[r2SCAN] monoclinic Mg4SiS6 [No. 9]: B/G = 1.94, vl = 5.58 km/s, shear sound velocity = 3.08 km/s, mean sound speed = 3.43 km/s, θD = 367 K, lower limit of lattice thermal conductivity = 0.84 W/mK
[r2SCAN] orthorhombic InMg2Sr5 [No. 55] (remark: metallic, and in good metals electrons carry most of the heat): B/G = 1.68, vl = 3.28 km/s, shear sound velocity = 1.89 km/s, mean sound speed = 2.10 km/s, θD = 182 K, lower limit of lattice thermal conductivity = 0.33 W/mK
[r2SCAN] LaMgIr [Pnma] (remark: metallic, and in good metals electrons carry most of the heat): B/G = 2.82, vl = 3.73 km/s, shear sound velocity = 1.83 km/s, mean sound speed = 2.06 km/s, θD = 217 K, lower limit of lattice thermal conductivity = 0.52 W/mK
[r2SCAN+rVV10] orthorhombic RhSr2As [No. 38] (remark: metallic, and in good metals electrons carry most of the heat): B/G = 2.52, vl = 3.66 km/s, shear sound velocity = 1.86 km/s, mean sound speed = 2.09 km/s, θD = 208 K, lower limit of lattice thermal conductivity = 0.46 W/mK
[r2SCAN] rhombohedral SnAg2Se2 [No. 166] (remark: metallic, and in good metals electrons carry most of the heat): B/G = 4.18, vl = 3.36 km/s, shear sound velocity = 1.43 km/s, mean sound speed = 1.62 km/s, θD = 169 K, lower limit of lattice thermal conductivity = 0.43 W/mK
[r2SCAN] tetragonal Zn2AuTa [No. 123] (remark: metallic, and in good metals electrons carry most of the heat): B/G = 2.78, vl = 4.12 km/s, shear sound velocity = 2.03 km/s, mean sound speed = 2.28 km/s, θD = 271 K, lower limit of lattice thermal conductivity = 0.73 W/mK
[r2SCAN] RuGa2 [Fddd]: B/G = 1.79, vl = 5.74 km/s, shear sound velocity = 3.25 km/s, mean sound speed = 3.61 km/s, θD = 446 K, lower limit of lattice thermal conductivity = 1.2 W/mK; vs measured: Debye temperature 450 K (orthorhombic TiSi2 type, ceramic, from elastic constants, ultrasonic pulse echo)
[r2SCAN] Sr2As6O11 [P1]: B/G = 1.77, vl = 3.72 km/s, shear sound velocity = 2.11 km/s, mean sound speed = 2.35 km/s, θD = 278 K, lower limit of lattice thermal conductivity = 0.70 W/mK
[r2SCAN] monoclinic Pd4Ti2ZrAs4 [No. 6] (remark: metallic, and in good metals electrons carry most of the heat): B/G = 2.51, vl = 5.11 km/s, shear sound velocity = 2.61 km/s, mean sound speed = 2.92 km/s, θD = 337 K, lower limit of lattice thermal conductivity = 0.86 W/mK
[r2SCAN] cubic AgCuRhMg [No. 216] (remark: metallic, and in good metals electrons carry most of the heat): B/G = 2.84, vl = 4.73 km/s, shear sound velocity = 2.31 km/s, mean sound speed = 2.60 km/s, θD = 317 K, lower limit of lattice thermal conductivity = 0.87 W/mK
[r2SCAN] Cr4Al13Ge4 [F-43m] (remark: metallic, and in good metals electrons carry most of the heat): B/G = 1.49, vl = 6.83 km/s, shear sound velocity = 4.07 km/s, mean sound speed = 4.50 km/s, θD = 535 K, lower limit of lattice thermal conductivity = 1.3 W/mK
[r2SCAN] ErCu3O8Se2Cl francisite: B/G = 2.71, vl = 5.14 km/s, shear sound velocity = 2.56 km/s, mean sound speed = 2.87 km/s, θD = 357 K, lower limit of lattice thermal conductivity = 1.0 W/mK